With HSEsol, we obtain for IrSbSe (space group #29) a computed bandgap energy of 1.59 eV.

Calculations on Al2GaP2As (space group #44) with TPSS yield a computed bandgap energy of 1.48 eV.

With PBE, we obtain for Sr4GeBr4 (space group P-43m) a computed bandgap energy of 0.15 eV.

With PBE, we obtain for Ga3AlAsSb3 (space group #156) ((10-10) plane strained biaxially by +1%) a computed bandgap energy of 0.00 eV.

Calculations on the barium hafnium zirconium oxide Ba4HfZr3O12 (space group #229) with PBE yield a computed bandgap energy of 3.14 eV.

With LDA, we obtain for the magnesium cadmium zinc oxide Mg2CdZnO4 (space group #123) ((001) plane strained biaxially by +3%) a computed bandgap energy of 0.00 eV.

Calculations on Si5Ge3Sn2 (space group #160) ((0001) plane strained biaxially by -1.5%) with r²SCAN+rVV10 yield a computed bandgap energy of 0.00 eV.

As measured, SnO2 (tetragonal, P42/mnm) has a band gap of 3.6 eV. With PBEsol+D3, we obtain for the tin oxide SnO2 (space group #181) a computed bandgap energy of 1.68 eV.

Calculations on a sheet of ScSbSe2Te with GLLB-SC yield a computed bandgap energy of 2.18 eV.

When unstrained Zn2InGaO5 (P63/mmc) is measured, the band gap is 3.23 eV (powder, optical gap). With HSE06@PBE, we obtain for Zn2InGaO5 (space group P63/mmc) (+3% biaxial strain in the (0001) plane) a computed bandgap energy of 2.77 eV.

Calculations on In2ScAlN4 (space group P3m1) with GW (G₀W₀@PBE) yield a computed bandgap energy of 1.51 eV.

Calculations on TiSi2O6 (space group #21) with LDA yield a computed bandgap energy of 4.27 eV.

With WC, we obtain for the tin selenide Sn3Se2 (space group #11) a computed bandgap energy of 0.00 eV.

Calculations on MgScLuO4 (space group I4mm) with PBE yield a computed bandgap energy of 2.70 eV.

In experiments on SrTiO3 (Pm-3m), the band gap is 3.3 eV (perovskite). Calculations on cubic SrTiO3 (space group Pm-3m) with r²SCAN0 yield a computed bandgap energy of 4.42 eV.

With rSCAN, we obtain for a sheet of rhenium molybdenum sulfide ReMoS4 a computed bandgap energy of 0.00 eV.

Calculations on the copper zirconium phosphide Cu2ZrP2 (space group #164) (uniaxial strain ∥ [0001]: +1.2%) with PBEsol+SOC yield a computed bandgap energy of 0.00 eV.

In experiments on BN (h-BN, P63/mmc), the band gap is 5.97 eV (approximate). With HSE06, we obtain for BN (space group #42) a computed bandgap energy of 4.60 eV.

With PBE0@PBE, we obtain for Sn2S3Se (space group #156) ((0001) plane strained biaxially by +2%) a computed bandgap energy of 2.21 eV.

Calculations on HfMoSi2C4 (space group P3m1) (-3% biaxial strain in the (0001) plane, other dimensions held) with PBE yield a computed bandgap energy of 0.00 eV.

With HSE06, we obtain for a sheet of AgGaSeTe a computed bandgap energy of 0.00 eV.

With GW (G₀W₀@PBE), we obtain for Si2N2O (space group #36) ((001) plane strained biaxially by +3%) a computed bandgap energy of 6.67 eV.

Calculations on intermetallic CaIn2 (space group #194) ((10-10) plane strained biaxially by +1.5%) with PBE+D3(BJ) yield a computed bandgap energy of 0.00 eV.

In the lab, unstrained CuCl (zincblende, F-43m) shows a band gap of 3.42 eV (4 K, exciton absorption series). With GW (G₀W₀@PBE), we obtain for zinc-blende CuCl (space group F-43m) (+2% uniaxial strain along [001], other dimensions held) a computed bandgap energy of 1.64 eV.